First-principles data

Measurements on Ni2SiO4 (Fd-3m) find a volume of 9.30 Å³/atom (296 K, diffraction).
Task: estimate the PET-OMat-S (machine-learned potential) result for Ni2SiO4 (nickel(II) orthosilicate) (space group Fd-3m, cubic).
Answer: atomic volume 9.6 Å³ per atom

Q: What does r²SCAN give for LaHF (space group F-43m, cubic) (at p = 12 GPa)?
A: The atomic volume is 14.3 Å³ per atom.

Q: What does PBE give for BAlAsSb (space group Pmm2)?
A: The atomic volume is 21.2 Å³ per atom.

Task: estimate the rev-vdW-DF2 result for Sn2Ge2Se3Te (space group Pm, monoclinic) (-0.75% isotropic strain within the (001) plane).
Answer: atomic volume 26.7 Å³ per atom

In experiments on CdSe (P63mc), the volume is 28.05 Å³/atom (diffraction).
Q: What does PBE+D3(BJ) give for wurtzite CdSe (space group P63mc)?
A: The atomic volume is 28.9 Å³ per atom.

When ZrO2 (Pca21) is measured, the volume is 11.28 Å³/atom (diffraction).
Q: What does rigid-ion Morse (force field) give for ZrO2 (space group Pca21)?
A: The atomic volume is 11.4 Å³ per atom.

Task: estimate the PBEsol result for Ga2HfZrP4F2 (space group Imm2, orthorhombic).
Answer: atomic volume 18.8 Å³ per atom

Task: estimate the MACE-MPA-0 (machine-learned potential) result for AuPdZn2 (space group Fm-3m).
Answer: atomic volume 15.3 Å³ per atom

Task: estimate the PBEsol result for Ruddlesden-Popper distrontium stannate (space group I4/mmm, tetragonal) (+1% isotropic strain within the (001) plane).
Answer: atomic volume 15.0 Å³ per atom

As measured, CuPt7 (Fm-3m) has a volume of 14.77 Å³/atom (diffraction).
Q: What does PBEsol give for CuPt7 (space group Fm-3m, cubic)?
A: The atomic volume is 14.6 Å³ per atom.

Q: What does SCAN give for CoAuCu2Sn4 (space group P3m1)?
A: The atomic volume is 18.5 Å³ per atom.

Q: What does SevenNet-l3i5 (machine-learned potential) give for SnSi2O6 (space group C2, monoclinic) (-2.4% isotropic strain within the (100) plane)?
A: The atomic volume is 14.3 Å³ per atom.